First-principles data

## Rb3Cd2Cl7 in I4/mmm
r²SCAN + SOC results
valence-band spin splitting: 0.00 meV
valence-band linear Rashba/Dresselhaus spin-splitting coefficient: 0.00 eV Å
spin-splitting energy ΔE (CB): 0.00 meV
conduction-band spin-splitting constant α: 0.00 eV Å

## orthorhombic Mn$_{3}$Ru$_{4}$Ga in Pmmm, #47
r2SCAN results
number of electrons in occupied 3d states per Mn atom: 5.5
centre of gravity of the occupied Mn 3d states with respect to the Fermi energy: -2.89 eV
number of electrons in occupied 4d states per Ru atom: 7.4
centre of gravity of the occupied Ru 4d states with respect to the Fermi energy: -2.57 eV
number of electrons in occupied 4s states per Ga atom: 1.1
centre of gravity of the occupied Ga 4s states with respect to the Fermi energy: -7.37 eV

## monoclinic BaAu$_{11}$Sn in C2/m, #12
r2SCAN results
number of electrons in occupied 5p states per Ba atom: 6.0
centre of gravity of the occupied Ba 5p states with respect to the Fermi energy: -13.61 eV
number of electrons in occupied 5d states per Au atom: 9.8
centre of gravity of the occupied Au 5d states with respect to the Fermi energy: -4.41 eV
number of electrons in occupied 5s states per Sn atom: 1.6
centre of gravity of the occupied Sn 5s states with respect to the Fermi energy: -8.05 eV

## tetragonal PtCOCl$_{2}$ in P4$_{2}$/m, #84
r²SCAN+rVV10 results
volume per atom: 20.8 A^3/atom
experimental value: volume = 22.04 Å³/atom (diffraction)

## Mg30AlTiO32 in P4/mmm
r²SCAN+U results
electron density-of-states effective mass: 0.23 m₀
conduction-band effective DOS at room temperature: 2.9e+18 cm^-3
energy difference from the first conduction band to the next with the same spin: 2.57 eV
energy offset to the CBM of the other spin channel: 0.11 eV
density-of-states mass m$_{d}$* for holes: 12 m₀
N$_{V}$ (300 K): 1.1e+21 cm^-3

## monoclinic C$_{3}$H$_{6}$NO$_{5}$PZn in P2$_{1}$/c, #14
r²SCAN+rVV10 results
mean net atomic charge of N from Bader analysis: -1.15 e
mean net atomic charge of H from Bader analysis: 0.29 e
mean net atomic charge of Zn from Bader analysis: 1.41 e
mean net atomic charge of C from Bader analysis: 0.47 e
mean net atomic charge of P from Bader analysis: 3.70 e
mean net atomic charge of O from Bader analysis: -1.42 e

## CaY2Se2S2 in P2/m
r²SCAN+rVV10 results
bulk-to-shear modulus ratio: 1.48
P-wave velocity V$_{P}$: 4.95 km s⁻¹
transverse acoustic velocity: 2.95 km s⁻¹
average sound velocity: 3.27 km s⁻¹
θ$_{Debye}$: 325 K
minimum lattice thermal conductivity: 0.68 W m⁻¹ K⁻¹

## monoclinic Sr$_{8}$MgPt$_{2}$ in C2/m, #12
r2SCAN results
formation energy from the elements: -0.36 eV atom⁻¹

## cubic Tl$_{4}$CaU$_{3}$O$_{12}$ in Im$\bar{3}$m, #229
r2SCAN results
theoretical band-gap energy (incl. SOC): 1.48 eV

## monoclinic SrAgScS$_{3}$ in P2$_{1}$/m, #11
r2SCAN results
number of electrons in occupied 4d states per Ag atom: 9.7
DOS-weighted average of E − E$_{VBM}$ over occupied Ag 4d states: -4.21 eV
number of electrons in occupied 3d states per Sc atom: 1.6
number of electrons in occupied 3p states per S atom: 5.0
DOS-weighted average of E − E$_{VBM}$ over occupied S 3p states: -2.72 eV

## monoclinic Y$_{3}$AuGa$_{3}$ in C2/m, #12
r2SCAN results
number of electrons in occupied 4d states per Y atom: 1.9
centre of gravity of the occupied Y 4d states with respect to the Fermi energy: -1.98 eV
number of electrons in occupied 5d states per Au atom: 9.5
centre of gravity of the occupied Au 5d states with respect to the Fermi energy: -5.20 eV
number of electrons in occupied 4s states per Ga atom: 1.1
centre of gravity of the occupied Ga 4s states with respect to the Fermi energy: -6.42 eV

## monoclinic C$_{13}$H$_{15}$BrF$_{4}$N$_{2}$ in Cc, #9
r²SCAN + SOC results
valence-band spin splitting: 20 meV
valence-band linear Rashba/Dresselhaus spin-splitting coefficient: 0.11 eV Å
spin-splitting energy ΔE (CB): 0.00 meV

## rhombohedral MgNpCl$_{6}$ in R$\bar{3}$, #148
r²SCAN+rVV10 shifted to the HSE06 gap results
refractive index perpendicular to the c axis at 589 nm: 1.88
refractive index n in the crystallographic c direction at λ = 589 nm: 1.89

## MgMn4O8 in P-1
r²SCAN+U results
effective mass of holes at an angle of 17° to [01$\bar{1}$]: 1.2 m₀
m$_{h}$ at 16° to [001]: 5.3 m₀

## orthorhombic CuNiPdO$_{4}$ in Imma, #74
r²SCAN+U results
net magnetization: 0.14 μ_B/atom

## RaO in Fm-3m
r2SCAN results
formation energy from the elements: -2.53 eV atom⁻¹

## rhombohedral SnSiO$_{3}$ in R$\bar{3}$, #148
r²SCAN+rVV10 results
hole effective mass in the ab plane: 0.49 m₀
hole mass parallel to the c-axis: 0.38 m₀

## Co3IrTe8 in C2/m
r²SCAN+rVV10 results
C$_{46}$: 9.6 GPa

## orthorhombic Mn$_{4}$CuZnN$_{2}$ in Amm2, #38
r2SCAN results
largest magnetic moment from the spin density integrated over an atomic sphere: 3.18 μ_B
min E(other magnetic orders) − min E(altermagnetic orders): -241 meV per magnetic atom

## monoclinic Ra$_{4}$AcIr$_{3}$O$_{12}$ in C2/m, #12
r2SCAN results
minimum Ir–O interatomic distance: 1.92 Å
minimum Ac–O interatomic distance: 2.41 Å
minimum Ra–O interatomic distance: 2.88 Å

## Cu2NiV3(PO4)6 in P1
r²SCAN+U results
number of electrons in occupied 3p states per P atom: 1.0
DOS-weighted average of E − E$_{VBM}$ over occupied P 3p states: -6.19 eV
number of electrons in occupied 2p states per O atom: 5.0
DOS-weighted average of E − E$_{VBM}$ over occupied O 2p states: -4.03 eV

## monoclinic Ga$_{2}$TiO$_{5}$ in P2$_{1}$, #4
r2SCAN results
electron density-of-states effective mass: 2.7 m₀
conduction-band effective DOS at room temperature: 1.1e+20 cm^-3
energy offset of the second conduction band from the first: 0.13 eV
effective hole mass: 2.3 m₀
density-of-states mass m$_{d}$* for holes: 2.5 m₀
N$_{V}$ (300 K): 1e+20 cm^-3

## monoclinic Y$_{4}$MgS$_{7}$ in Cm, #8
r2SCAN results
minimum Mg–S interatomic distance: 2.54 Å
minimum Y–S interatomic distance: 2.66 Å

## tetragonal LiZrP in I4/mmm, #139
r2SCAN results
absolute value of the nuclear quadrupole coupling constant of zirconium: 6.49 MHz
max. NQR freq. (Zr): 1.95 MHz
principal component of the electric field gradient at the phosphorus site: 1.67 ×10²¹ V/m²
P-site field-gradient asymmetry parameter: 0.00

## cubic PdPtAgSn in F$\bar{4}$3m, #216, Mössbauer hyperfine parameters of 119Sn
r2SCAN results
isomer shift (IS) at the Sn site relative to CaSnO$_{3}$ or SnO$_{2}$: 1.39 mm/s
Sn quadrupole splitting: 0.00 mm/s

## VAl14 in P42/mnm
r2SCAN results
volume-normalized absorption cross section of a small nanosphere in water (400–700 nm): 4.9 μm²/μm³
volume-normalized absorption cross section of a small nanosphere in water (700–1350 nm): 1.7 μm²/μm³

## Ra2CeTaO6 in C2/m
r²SCAN+U results
formation energy from the elements: -3.43 eV atom⁻¹

## BaAu4SnSb2 in P4/mmm
r²SCAN+rVV10 results
bare Drude plasma energy: 4.52 eV
lowest bare plasma energy over all polarisations: 3.52 eV
lowest plasmon energy ħω_pl: 10.97 eV
negative of the ratio of the real to the imaginary part of the permittivity at 633 nm: 0.15
solar absorptance α$_{s}$ (opaque): 39 %
light transmittance τ$_{v}$ of a 10 nm layer: 21 %

## tetragonal YMg$_{8}$Zn$_{4}$ in I4/mmm, #139
r2SCAN results
remark: metallic, and in good metals electrons carry most of the heat
bulk-to-shear modulus ratio: 1.30
P-wave velocity V$_{P}$: 5.55 km s⁻¹
transverse acoustic velocity: 3.42 km s⁻¹
average sound velocity: 3.78 km s⁻¹
θ$_{Debye}$: 416 K
minimum lattice thermal conductivity: 0.95 W m⁻¹ K⁻¹

## tetragonal CsMg$_{2}$Zn$_{2}$P$_{3}$ in P$\bar{4}$m2, #115
r2SCAN results
volume per atom: 23.1 A^3/atom

## Ti3Ni4Ga in P4/mmm
r2SCAN results
number of electrons in occupied 4p states per Ga atom: 2.8
centre of gravity of the occupied Ga 4p states with respect to the Fermi energy: -3.72 eV

## triclinic C$_{26}$H$_{31}$NO$_{4}$ in P1, #1
r²SCAN+rVV10 results
hole effective mass along the a axis: 25 m₀